Computed values

compound; space group; case; method; remark; calculated smallest direct gap [eV]; expt.
tetragonal LiCuBr2; P-4m2, #115; -; B3PW91; -; 3.001; -
cubic ordered Al0.75In0.25N; Pm-3m, #221; -3% strain applied along the [110] axis; PBE0@PBE; -; 5.401; -
tetragonal ZrOS; -; -; GW (G₀W₀@PBE); -; 1.637; -
rhombohedral LaN3O6; R3m, #160; -; r2SCAN+rVV10; -; 2.737; -
trigonal Ga2AlPAs2; P3m1, #156; -1.5% biaxial strain parallel to (11-20); HSE06@PBE; -; 1.946; -
Pb2ZrSnO6; Amm2; -3% biaxial strain in the (100) plane, other dimensions held; GGA-PBEsol; -; 2.836; -
rutile FeF2; P42/mnm; -1% biaxial strain in the (001) plane; PBE+D2; -; 0.542; -
hexagonal GeSb4Te7; P-3m1, #164; -2% biaxial strain parallel to (0001); DFT-LDA; doubtful: the gap is so narrow that the bands may be crossed or inverted; 0.171; -
tetragonal Mg3Sn5O8; P4mm, #99; -; PBE+D3(BJ); -; 1.250; -
chalcopyrite CuBS2; -; -; GGA-PBEsol; -; 1.634; optical gap 3.61 eV (at an unstated temperature, by diffuse reflectance, on a powder)
cubic BP; -; -; GW (G₀W₀@PBE); -; 4.282; BP (F-43m): smallest direct gap 4.25 eV (film, photo- and electroreflectance)
trigonal ordered Ga0.875In0.125P; P3m1, #156; -; HSE06@PBE; -; 1.703; -
SiP; -; two-dimensional crystal, -1% in-plane biaxial strain; r²SCAN; -; 2.272; -
tetragonal Cs2PbSnI6; P4/mmm, #123; -; PBEsol+D3(BJ); -; 0.792; Cs2PbSnI6 (alloy, Pnma): band gap 1.35 eV (film, optical absorption onset)
defect chalcopyrite HgGa2Se4; -; under biaxial strain of +2% in the (001) plane, other dimensions fixed; r²SCAN; -; 1.291; unstrained HgGa2Se4 (thiogallate, I-4): smallest direct gap 1.95 eV (300 K, optical)
rhombohedral ordered CdS0.5Se0.5; R3m, #160; -; r2SCAN+D4; -; 1.176; -
orthorhombic SiO2; Ama2, #40; -2% biaxial strain parallel to (100); DFT-LDA; -; 6.412; unstrained SiO2 (P42/mnm): optical gap 8.75 eV (single crystal, 290 K, optical absorption threshold)
orthorhombic ordered PbS0.75Se0.25; Cmmm, #65; +3% biaxial strain parallel to (001); HSE; -; 1.005; -
orthorhombic GaAlBP3; C2221, #20; constrained to the GaAlBAs3 lattice; GGA-PBE; -; 1.383; -
tetragonal HfO2; -; under biaxial strain of +1.5% in the (001) plane, other dimensions fixed; GW (G₀W₀@LDA); -; 6.405; unstrained HfO2 (phase not stated): smallest direct gap 5.9 eV
trigonal Sc2CCl2; P-3m1, #164; constrained to the Ti2CCl2 lattice; HSEsol; -; 1.554; -
Mg3ZrSn2O9; P-3m1; -; r²SCAN; -; 2.289; -
tetragonal BaSc2Si2; P4mm, #99; -; GW (G₀W₀@PBE); -; 1.333; -
orthorhombic SrTiO3; Amm2, #38; under biaxial strain of +2% in the (010) plane, other dimensions fixed; WC; -; 2.657; unstrained SrTiO3 (Pm-3m): smallest direct gap 3.74 eV (photoelectrolysis quantum efficiency)
monoclinic ordered Hf0.75Ti0.25O2; P2/m, #10; at 3 GPa; DFT-LDA; -; 2.305; -
clinoenstatite (MgSiO3); P21/c, #14; -; GGA-PBEsol; -; 4.658; MgSiO3 (enstatite, Pbca): band gap 8.8 eV (300 K, normal-incidence specular reflectance)
trigonal InGa3Al2As6; P3m1, #156; +1% biaxial strain parallel to (11-20); GGA-PBEsol; -; 0.145; -
trigonal AgCuCl2; P3m1, #156; +1.2% biaxial strain parallel to (0001); HSE; -; 2.070; -
Sc4In3N7; R3m; -; r²SCAN; -; 1.803; -
GeSi3O8; C2; -1% biaxial strain in the (100) plane; HSE06@PBE; -; 6.938; -
trigonal Se; P3221, #154; -0.8% biaxial strain parallel to (0001); optB88-vdW; -; 0.558; unstrained Se (P3221): smallest direct gap 1.95 eV (at an unstated temperature)
WS2; -; two-dimensional crystal; LDA (VWN)+SOC; -; 1.659; -